formula	space group	case	measured	method	remark	result
anosovite-type tantalum(V) nitride	-	at a temperature of 600 K	-	r2SCAN meta-GGA	-	lattice component of thermal conductivity (κl) 6.6 W m⁻¹ K⁻¹; kL (no isotope scattering) 6.6 W m⁻¹ K⁻¹; lattice contribution to the thermal conductivity with 100 nm grains 4.5 W m⁻¹ K⁻¹; lattice contribution to the thermal diffusivity 2.3 mm²/s; CV 2.93 MJ/(m³ K); heat-capacity-weighted relative anharmonic linewidth (% of phonon frequency) 4.5
cubic Co7NiSi16	Fm-3m	at a temperature of 600 K	-	r2SCAN meta-GGA	metallic, and in good metals electrons carry most of the heat; by r2SCAN, their part is 79 W/(m K) at 300 K; the lattice part leaves out scattering by electrons, so may be too high	lattice component of thermal conductivity (κl) 11 W m⁻¹ K⁻¹; kL (no isotope scattering) 11 W m⁻¹ K⁻¹; lattice contribution to the thermal conductivity with 100 nm grains 8.6 W m⁻¹ K⁻¹; lattice contribution to the thermal diffusivity 3.5 mm²/s; CV 3.16 MJ/(m³ K); heat-capacity-weighted relative anharmonic linewidth (% of phonon frequency) 1.5
defect chalcopyrite mercury thiogallate	-	at a temperature of 600 K	-	r2SCAN meta-GGA	-	phonon thermal conductivity along the a axis 1.1 W m⁻¹ K⁻¹; κL along b 1.1 W m⁻¹ K⁻¹; κL,c 1.1 W m⁻¹ K⁻¹
AgSn2As3	Cc	at 600 K	-	r²SCAN+rVV10	metallic, and in good metals electrons carry most of the heat; the lattice part leaves out scattering by electrons, so may be too high	lattice component of thermal conductivity (κl) 1.4 W m⁻¹ K⁻¹; kL (no isotope scattering) 1.5 W m⁻¹ K⁻¹; lattice contribution to the thermal conductivity with 100 nm grains 0.99 W m⁻¹ K⁻¹; lattice contribution to the thermal diffusivity 0.97 mm²/s; CV 1.50 MJ/(m³ K); heat-capacity-weighted relative anharmonic linewidth (% of phonon frequency) 4.3
rhombohedral Mg5Ni3O8	R-3m	at a temperature of 600 K	-	r²SCAN+U	-	lattice component of thermal conductivity (κl) 11 W m⁻¹ K⁻¹; kL (no isotope scattering) 11 W m⁻¹ K⁻¹; lattice contribution to the thermal conductivity with 100 nm grains 7.7 W m⁻¹ K⁻¹; lattice contribution to the thermal diffusivity 2.6 mm²/s; CV 4.18 MJ/(m³ K); heat-capacity-weighted relative anharmonic linewidth (% of phonon frequency) 2.5
tetragonal ZnCoGeO4	P4_122	at a temperature of 600 K	-	r²SCAN+U	-	lattice component of thermal conductivity (κl) 7.7 W m⁻¹ K⁻¹; kL (no isotope scattering) 7.7 W m⁻¹ K⁻¹; lattice contribution to the thermal conductivity with 100 nm grains 4.7 W m⁻¹ K⁻¹; lattice contribution to the thermal diffusivity 2.1 mm²/s; CV 3.68 MJ/(m³ K); heat-capacity-weighted relative anharmonic linewidth (% of phonon frequency) 3.3
monoclinic Mg2NbN3	C2/c	at a temperature of 300 K	-	r2SCAN meta-GGA	-	phonon thermal conductivity along the a axis 27 W m⁻¹ K⁻¹; κL along b 14 W m⁻¹ K⁻¹; κL,c 27 W m⁻¹ K⁻¹
hexagonal WMoTe2Se2	P-6m2	at a temperature of 300 K	-	r²SCAN+rVV10	-	lattice component of thermal conductivity (κl) 22 W m⁻¹ K⁻¹; kL (no isotope scattering) 24 W m⁻¹ K⁻¹; lattice contribution to the thermal conductivity with 100 nm grains 11 W m⁻¹ K⁻¹; lattice contribution to the thermal diffusivity 13 mm²/s; CV 1.69 MJ/(m³ K); heat-capacity-weighted relative anharmonic linewidth (% of phonon frequency) 0.34
rhombohedral Ba4CoRe2O12	R-3m	at a temperature of 600 K	-	r²SCAN+U	-	phonon thermal conductivity along the a axis 2.0 W m⁻¹ K⁻¹; κL along b 2.0 W m⁻¹ K⁻¹; κL,c 1.4 W m⁻¹ K⁻¹
La7Mo7O30	R-3	at 300 K	-	r²SCAN+U	-	lattice component of thermal conductivity (κl) 2.1 W m⁻¹ K⁻¹; kL (no isotope scattering) 2.1 W m⁻¹ K⁻¹; lattice contribution to the thermal conductivity with 100 nm grains 1.6 W m⁻¹ K⁻¹; lattice contribution to the thermal diffusivity 0.86 mm²/s; CV 2.43 MJ/(m³ K); heat-capacity-weighted relative anharmonic linewidth (% of phonon frequency) 2.6
ZnGa2SiAs4	I-42m	at 300 K	-	r2SCAN meta-GGA	-	lattice component of thermal conductivity (κl) 25 W m⁻¹ K⁻¹; kL (no isotope scattering) 26 W m⁻¹ K⁻¹; lattice contribution to the thermal conductivity with 100 nm grains 9.1 W m⁻¹ K⁻¹; lattice contribution to the thermal diffusivity 15 mm²/s; CV 1.71 MJ/(m³ K); heat-capacity-weighted relative anharmonic linewidth (% of phonon frequency) 0.45
monoclinic Cu2GeS3	Cc	at 300 K	thermal conductivity = 1.2 W/(m K) (polycrystal, 298 K)	r2SCAN meta-GGA	-	phonon thermal conductivity along the a axis 6.2 W m⁻¹ K⁻¹; κL along b 6.0 W m⁻¹ K⁻¹; κL,c 6.2 W m⁻¹ K⁻¹
orthorhombic AgGaTeSe	I2_12_12_1	at a temperature of 300 K	-	r²SCAN+rVV10	-	phonon thermal conductivity along the a axis 0.58 W m⁻¹ K⁻¹; κL along b 0.64 W m⁻¹ K⁻¹; κL,c 0.57 W m⁻¹ K⁻¹
4H-barium manganite	-	at a temperature of 600 K	-	r²SCAN+U	-	lattice component of thermal conductivity (κl) 3.4 W m⁻¹ K⁻¹; kL (no isotope scattering) 3.4 W m⁻¹ K⁻¹; lattice contribution to the thermal conductivity with 100 nm grains 2.7 W m⁻¹ K⁻¹; lattice contribution to the thermal diffusivity 1.1 mm²/s; CV 3.04 MJ/(m³ K); heat-capacity-weighted relative anharmonic linewidth (% of phonon frequency) 3.2
rhombohedral Y3In3ZrTe8	R-3m	at a temperature of 300 K	-	r²SCAN+rVV10	metallic, and in good metals electrons carry most of the heat; the lattice part leaves out scattering by electrons, so may be too high	phonon thermal conductivity along the a axis 1.3 W m⁻¹ K⁻¹; κL along b 1.3 W m⁻¹ K⁻¹; κL,c 0.80 W m⁻¹ K⁻¹
triclinic lithium cadmium borate	P-1	at a temperature of 600 K	-	r2SCAN meta-GGA	-	phonon thermal conductivity along the a axis 2.9 W m⁻¹ K⁻¹; κL along b 3.3 W m⁻¹ K⁻¹; κL,c 2.5 W m⁻¹ K⁻¹
monoclinic InSbSe4	P2/m	at a temperature of 600 K	-	r²SCAN+rVV10	-	lattice component of thermal conductivity (κl) 2.2 W m⁻¹ K⁻¹; kL (no isotope scattering) 2.2 W m⁻¹ K⁻¹; lattice contribution to the thermal conductivity with 100 nm grains 1.7 W m⁻¹ K⁻¹; lattice contribution to the thermal diffusivity 1.4 mm²/s; CV 1.58 MJ/(m³ K); heat-capacity-weighted relative anharmonic linewidth (% of phonon frequency) 4.5
2H β-gallium selenide	-	at a temperature of 600 K	-	r²SCAN+rVV10	-	phonon thermal conductivity along the a axis 12 W m⁻¹ K⁻¹; κL along b 12 W m⁻¹ K⁻¹; κL,c 0.88 W m⁻¹ K⁻¹
CaScIrO6	P-31c	at 300 K	-	r2SCAN meta-GGA	-	lattice component of thermal conductivity (κl) 4.6 W m⁻¹ K⁻¹; kL (no isotope scattering) 4.6 W m⁻¹ K⁻¹; lattice contribution to the thermal conductivity with 100 nm grains 3.1 W m⁻¹ K⁻¹; lattice contribution to the thermal diffusivity 1.9 mm²/s; CV 2.45 MJ/(m³ K); heat-capacity-weighted relative anharmonic linewidth (% of phonon frequency) 2.1
monoclinic SrCaLaSbO6	Pc	at a temperature of 300 K	-	r2SCAN meta-GGA	-	lattice component of thermal conductivity (κl) 3.3 W m⁻¹ K⁻¹; kL (no isotope scattering) 3.3 W m⁻¹ K⁻¹; lattice contribution to the thermal conductivity with 100 nm grains 2.2 W m⁻¹ K⁻¹; lattice contribution to the thermal diffusivity 1.4 mm²/s; CV 2.37 MJ/(m³ K); heat-capacity-weighted relative anharmonic linewidth (% of phonon frequency) 2.6
orthorhombic Sm2TiO5	-	at a temperature of 600 K	-	r2SCAN meta-GGA	-	phonon thermal conductivity along the a axis 2.8 W m⁻¹ K⁻¹; κL along b 5.0 W m⁻¹ K⁻¹; κL,c 3.0 W m⁻¹ K⁻¹
monoclinic Sr2Ca3Sb4	P2_1/c	at a temperature of 300 K	-	r²SCAN+rVV10	-	phonon thermal conductivity along the a axis 0.82 W m⁻¹ K⁻¹; κL along b 0.86 W m⁻¹ K⁻¹; κL,c 0.85 W m⁻¹ K⁻¹
rhombohedral Ca2AsI	R-3m	at a temperature of 600 K	-	r²SCAN+rVV10	-	lattice component of thermal conductivity (κl) 1.2 W m⁻¹ K⁻¹; kL (no isotope scattering) 1.2 W m⁻¹ K⁻¹; lattice contribution to the thermal conductivity with 100 nm grains 1.0 W m⁻¹ K⁻¹; lattice contribution to the thermal diffusivity 0.86 mm²/s; CV 1.35 MJ/(m³ K); heat-capacity-weighted relative anharmonic linewidth (% of phonon frequency) 4.7
rhombohedral Ni2FePdO6	R3	at a temperature of 600 K	-	r²SCAN+U	metallic, and in good metals electrons carry most of the heat; the lattice part leaves out scattering by electrons, so may be too high	lattice component of thermal conductivity (κl) 6.9 W m⁻¹ K⁻¹; kL (no isotope scattering) 6.9 W m⁻¹ K⁻¹; lattice contribution to the thermal conductivity with 100 nm grains 5.0 W m⁻¹ K⁻¹; lattice contribution to the thermal diffusivity 1.8 mm²/s; CV 3.85 MJ/(m³ K); heat-capacity-weighted relative anharmonic linewidth (% of phonon frequency) 2.8
AlNbO4	Pbcn	at 300 K	AlNbO4 (C2/m): thermal conductivity = 2 W/(m K) (polycrystal, 90.6% dense, 298 K, laser flash with DSC heat capacity)	r2SCAN meta-GGA	-	phonon thermal conductivity along the a axis 7.3 W m⁻¹ K⁻¹; κL along b 3.7 W m⁻¹ K⁻¹; κL,c 7.3 W m⁻¹ K⁻¹
hexagonal BaSr2Y6O12	P-6	at a temperature of 600 K	-	r2SCAN meta-GGA	-	lattice component of thermal conductivity (κl) 1.8 W m⁻¹ K⁻¹; kL (no isotope scattering) 1.8 W m⁻¹ K⁻¹; lattice contribution to the thermal conductivity with 100 nm grains 1.6 W m⁻¹ K⁻¹; lattice contribution to the thermal diffusivity 0.67 mm²/s; CV 2.63 MJ/(m³ K); heat-capacity-weighted relative anharmonic linewidth (% of phonon frequency) 7.6
tetragonal Ag2HgSiTe4	I-42m	at a temperature of 300 K	-	r²SCAN+rVV10	-	phonon thermal conductivity along the a axis 0.47 W m⁻¹ K⁻¹; κL along b 0.47 W m⁻¹ K⁻¹; κL,c 0.39 W m⁻¹ K⁻¹
tetragonal YbBi2O4Br	P4/mmm	at a temperature of 300 K	-	r2SCAN meta-GGA	-	phonon thermal conductivity along the a axis 9.9 W m⁻¹ K⁻¹; κL along b 9.9 W m⁻¹ K⁻¹; κL,c 1.6 W m⁻¹ K⁻¹
ZnV2O6	Pbcn	at 600 K	-	r2SCAN meta-GGA	-	phonon thermal conductivity along the a axis 1.9 W m⁻¹ K⁻¹; κL along b 1.6 W m⁻¹ K⁻¹; κL,c 2.9 W m⁻¹ K⁻¹
monoclinic BaSn2S3	P2_1/m	at a temperature of 300 K	-	r²SCAN+rVV10	-	phonon thermal conductivity along the a axis 0.99 W m⁻¹ K⁻¹; κL along b 0.92 W m⁻¹ K⁻¹; κL,c 0.91 W m⁻¹ K⁻¹
BaTe2O6	Cmcm	at 600 K	-	r2SCAN meta-GGA	-	lattice component of thermal conductivity (κl) 1.2 W m⁻¹ K⁻¹; kL (no isotope scattering) 1.2 W m⁻¹ K⁻¹; lattice contribution to the thermal conductivity with 100 nm grains 1.2 W m⁻¹ K⁻¹; lattice contribution to the thermal diffusivity 0.46 mm²/s; CV 2.61 MJ/(m³ K); heat-capacity-weighted relative anharmonic linewidth (% of phonon frequency) 8.0
monoclinic Ca4O3F2	C2/m	at a temperature of 600 K	-	r2SCAN meta-GGA	-	lattice component of thermal conductivity (κl) 3.8 W m⁻¹ K⁻¹; kL (no isotope scattering) 3.8 W m⁻¹ K⁻¹; lattice contribution to the thermal conductivity with 100 nm grains 3.2 W m⁻¹ K⁻¹; lattice contribution to the thermal diffusivity 1.4 mm²/s; CV 2.60 MJ/(m³ K); heat-capacity-weighted relative anharmonic linewidth (% of phonon frequency) 4.5